Calculated properties

- Cu₂YZr [Fm-3m]: SevenNet-l3i5 (machine-learned potential) E_form -0.14 eV per atom
- ordered Sc₀.₅Ga₀.₅N [Cmmm]: LDA E_form -1.27 eV per atom
- Mg2HgZnTe4 [R3m]: r2SCAN+D3(BJ) E_form -0.67 eV per atom
- Al6PAs3Sb2 [P3m1]: LDA (remark: doubtful: it includes the strain energy of another functional's geometry) E_form -0.36 eV per atom
- ITeTl₃ [C2/m]: r2SCAN+SOC (remark: doubtful: it includes the strain energy of another functional's geometry) E_form -0.45 eV per atom
- YRhAuCd [Pmmm]: MACE-MPA-0 (machine-learned potential) E_form -0.55 eV per atom
- Mo₆Ta₂Zr [P-31m]: r²SCAN E_form -0.05 eV per atom
- CsO₄Rb₂Re [I-4]: r2SCAN+rVV10 E_form -1.84 eV per atom
- W2Al [I4/mcm]: PET-OMat-S (machine-learned potential) E_form 0.17 eV per atom
- ordered Cd₀.₇₅Zn₀.₂₅Se [P-4m2]: LAK (remark: doubtful: it includes the strain energy of another functional's geometry) E_form -0.83 eV per atom
- AlB2-type B₂Sc: mBEEF E_form -0.84 eV per atom; vs expt.: formation enthalpy -307 kJ/mol (298 K, solute-solvent drop calorimetry)
- RuTaW₂ [F-43m]: rMS-RPBEl E_form -0.05 eV per atom